DFT results

| compound | space group | method | remark | result | experimental value |
|---|---|---|---|---|---|
| Bi$_2$Pt$_2$Y$_7$ | Imm2, #44 | DFT-r2SCAN | - | E$_f$ -0.93 eV atom⁻¹ | - |
| Ge$_2$Pd$_3$Sc$_3$Si | P-62m, #189 | DFT-r2SCAN | - | L* 72; redness (a*) 4; CIELAB b* 3; chroma (C*$_{ab}$) 5 | - |
| AsBiS$_3$ | Pnma, #62 | r2SCAN+rVV10 | - | energy separation between the two highest valence bands 0.00 eV | - |
| C$_{12}$H$_{12}$Br$_2$CuN$_2$O$_3$ | P-1, #2 | r2SCAN+rVV10 shifted to the HSE06 gap | - | refractive index at 589 nm in a direction 20° from the a axis 1.58; n(589 nm) at 50° from c 1.86; principal refractive index at 589 nm (29° from b) 2.01 | - |
| Zr2Ir3Al | P63/mmc | DFT-r2SCAN | - | V/N 16.5 Å³ per atom | - |
| Al$_9$KO$_{14}$ | P2$_1$/c, #14 | DFT-r2SCAN | - | elastic stiffness C44 112 GPa; elastic stiffness C55 84.7 GPa; elastic stiffness C66 93.2 GPa; elastic stiffness C15 2.1 GPa; elastic stiffness C25 13.3 GPa; elastic stiffness C35 18.2 GPa | - |
| BMnO$_3$ | P-1, #2 | DFT-HSE06 | - | maximum absolute site-projected moment within Mn spheres 4.17 Bohr magnetons | - |
| RbPbBr2Cl | I4/mcm | r2SCAN+rVV10 | - | E$_f$ -1.52 eV atom⁻¹ | - |
| InLa$_2$Pt | Cmcm, #63 | DFT-r2SCAN | - | ρ × λ (worst axis) 25.5 ×10⁻¹⁶ Ω m² | - |
| Al$_3$BaGe$_2$ | C2/m, #12 | DFT-r2SCAN | - | reflectivity (450 nm) 55 %; reflectivity (550 nm) 52 %; reflectivity (633 nm) 51 %; reflectivity (650 nm) 50 % | - |
| CeK$_4$Te$_8$Y$_3$ | R-3m, #166 | r2SCAN+rVV10 | - | V/N 35.6 Å³ per atom | - |
| La2PtP | R-3m | r2SCAN+rVV10 | - | width of the photon-energy range with hyperbolic dispersion 0.00 eV; average imaginary part of the interband relative permittivity (800–2500 nm) 8.3 | - |
| CaPd$_2$Ti | P4/mmm, #123 | DFT-r2SCAN | - | dip position in the reflection spectrum 410 nm; R at the reflectance dip 33 % | - |
| Cl$_6$Re | R-3, #148 | r2SCAN+rVV10 | - | ⟨V$_{Bader}$⟩(Re) 11.7 Å^3; ⟨V$_{Bader}$⟩(Cl) 25.7 Å^3 | - |
| BaF$_6$Se | R-3m, #166 | DFT-r2SCAN | - | elastic stiffness C11 92.1 GPa; elastic stiffness C12 41.0 GPa; elastic stiffness C13 29.3 GPa; elastic stiffness C33 117 GPa; elastic stiffness C44 17.3 GPa; elastic stiffness C14 -3.0 GPa | - |
| Cu$_6$Ga$_6$Mg | Immm, #71 | DFT-r2SCAN | - | density of electronic states at ε$_F$ 0.29 per eV per atom | - |
| YMg4Cu2 | P42/mnm | DFT-r2SCAN | - | width of the photon-energy range with hyperbolic dispersion 0.00 eV; average imaginary part of the interband relative permittivity (800–2500 nm) 44 | - |
| Ag$_5$La$_2$Y | I4/mmm, #139 | DFT-r2SCAN | - | E$_f$ -0.20 eV atom⁻¹ | - |
| La4Cu2Sn5 | C2/m | DFT-r2SCAN | - | ρ × λ (worst axis) 113 ×10⁻¹⁶ Ω m² | - |
| α-Pr | - | DFT-r2SCAN | - | shear modulus 16.0 GPa; Young's modulus E 41.0 GPa; Poisson's ratio ν 0.28; crystal density 6.38 g/cm3; bulk modulus (K) 31.5 GPa; universal elastic anisotropy index 0.14 | shear modulus 14.7 GPa, Young's modulus 37.3 GPa (α-La type, 298 K), Poisson's ratio 0.3 (298 K), density 6.77 g/cm³ (ABAC hexagonal, 298 K), bulk modulus 28.8 GPa (4-layer polytype, CRC handbook value) |
| NiSeTe | P3m1, #156 | r2SCAN+rVV10 | - | plasma frequency 4.52 eV; r.m.s. Fermi speed 6.23 ×10⁵ m/s; ρλ 16.1 ×10⁻¹⁶ Ω m²; lowest free-carrier plasma energy 4.41 eV; ω$_p$,max 4.57 eV; ρ × λ (best axis) 15.9 ×10⁻¹⁶ Ω m² | - |
| TaGa | Cmcm | DFT-r2SCAN | - | imaginary part of the interband dielectric function at 3 eV 14; imaginary part of the interband dielectric function at 5 eV 13 | - |
| C$_7$H$_6$Cl$_3$NO | P2$_1$2$_1$2$_1$, #19 | r2SCAN+rVV10 | - | main component V$_{zz}$ of the EFG tensor at O -16.6 ×10²¹ V/m²; EFG asymmetry parameter η at the O site 0.10; magnitude of C$_Q$(O) 10.3 MHz; highest O NQR frequency 3.08 MHz; main component V$_{zz}$ of the EFG tensor at N -5.05 ×10²¹ V/m²; EFG asymmetry parameter η at the N site 0.25 | - |
| HgGa2Se2S2 | C2 | r2SCAN + spin-orbit coupling | - | E$_g$ (r2SCAN+SOC) 1.63 eV | - |
| Ca$_2$CrHfO$_6$ | P2$_1$/c, #14 | r2SCAN+U | - | number of electrons in occupied 3d states per Cr atom 3.9; DOS-weighted average of E − E$_{VBM}$ over occupied Cr 3d states -3.13 eV; number of electrons in occupied 5d states per Hf atom 1.8; DOS-weighted average of E − E$_{VBM}$ over occupied Hf 5d states -3.61 eV; number of electrons in occupied 2p states per O atom 5.1; DOS-weighted average of E − E$_{VBM}$ over occupied O 2p states -2.64 eV | - |
| F$_6$MgSnV | P-31c, #163 | r2SCAN+U | - | V/N 14.1 Å³ per atom | - |
| LiNiIrF6 | P42nm | r2SCAN+U | - | magnetization M 0.00 μB/atom | - |
| IrPTe | P2$_1$3, #198 | DFT-r2SCAN | - | ratio of bulk modulus to shear modulus 1.48; longitudinal speed of sound 5.53 km s⁻¹; transverse acoustic velocity 3.30 km s⁻¹; mean sound velocity v$_m$ 3.65 km s⁻¹; characteristic Debye temperature Θ 410 K; κ$_{min}$ 0.96 W/m·K | - |
| C$_5$H$_4$O$_2$N$_4$ | P-1, #2 | r2SCAN+rVV10 | - | number of electrons in occupied 2p states per C atom 2.1; DOS-weighted average of E − E$_{VBM}$ over occupied C 2p states -6.14 eV; number of electrons in occupied 1s states per H atom 0.6; DOS-weighted average of E − E$_{VBM}$ over occupied H 1s states -7.43 eV; number of electrons in occupied 2p states per O atom 4.6; DOS-weighted average of E − E$_{VBM}$ over occupied O 2p states -3.83 eV | - |
| Cs$_3$MnO$_4$ | Imm2, #44 | r2SCAN+U shifted to the HSE06 gap | - | n$_a$(589 nm) 1.82; RI at 589 nm (along b) 1.83; n (E ∥ c, λ = 589 nm) 1.83 | - |
| K3La2NdO6 | C2/m | DFT-r2SCAN | 4f levels left out | distance to the convex hull 0.0 meV per atom; crystal density 4.80 g/cm3 | - |
| C$_{18}$H$_{12}$MnN$_2$O$_4$ | P-1, #2 | DFT-HSE06 | - | calculated energy gap 2.62 eV | - |